DFT results

1T-SnSe2 in P-3m1 was studied in MACE-MPA-0+D3(BJ) (machine-learned potential), where its volume equals 25.8 A^3/atom. Measurements on it find a volume of 25.74 Å³/atom (diffraction).

Within GGA-PBEsol, InBAs2 in P3m1 is found to have a volume of 20.2 A^3/atom.

Within GGA-PBEsol, BN in P-6m2 is found to have a volume of 5.8 A^3/atom. As measured, BN (F-43m) has a volume of 5.91 Å³/atom (diffraction).

Within PBE+D3(BJ), SnCuO2 in P4mm is found to have a volume of 15.3 A^3/atom.

RbAu4In2 in I4/mcm (+0.8% [001] uniaxial strain) was studied in r²SCAN, where its volume equals 23.8 A^3/atom. In the lab, unstrained RbAu4In2 (I4/mcm) shows a volume of 23.06 Å³/atom (293 K, diffraction).

Cs2AgTaS4 in Fddd (+2% [001] uniaxial strain) was studied in GGA-PBEsol, where its volume equals 31.9 A^3/atom. Measurements on unstrained Cs2AgTaS4 (Fddd) find a volume of 32.40 Å³/atom (diffraction).

Within DFT-LDA, K4SnS4 in P-43m is found to have a volume of 28.0 A^3/atom.

Hf2GeSiO8 in I-4 was studied in DFT-LDA, where its volume equals 9.8 A^3/atom.

Within GGA-PBEsol, MgO in P42/mnm is found to have a volume of 12.7 A^3/atom. In experiments on MgO (Fm-3m), the volume is 9.28 Å³/atom (77 K, diffraction).

Within GGA-PBEsol, ordered Ga0.5Al0.5N in P3m1 (biaxial ε_∥ = +1%, (10-10) plane) is found to have a volume of 11.1 A^3/atom.

Within rVV10, TiSi2C3 in P3m1 is found to have a volume of 10.9 A^3/atom.

Within GGA-PBEsol, CdZnSSe in P3m1 (at 2 GPa) is found to have a volume of 22.7 A^3/atom.

Within PET-OMAD-S (machine-learned potential), TiSi3C4 in P3m1 (-1.5% uniaxial strain along [11-20]) is found to have a volume of 10.9 A^3/atom.

Within PET-OMat-S (machine-learned potential), Fe2CoNiB4 in Pm (biaxial ε_∥ = -1%, (001) plane) is found to have a volume of 7.8 A^3/atom.

Ge3Si3N8 in Pm (+2% uniaxial strain along [001]) was studied in MACE-MPA-0 (machine-learned potential), where its volume equals 11.7 A^3/atom.

Ir3NiSi8 in Pmmm was studied in GGA-PBE, where its volume equals 15.0 A^3/atom.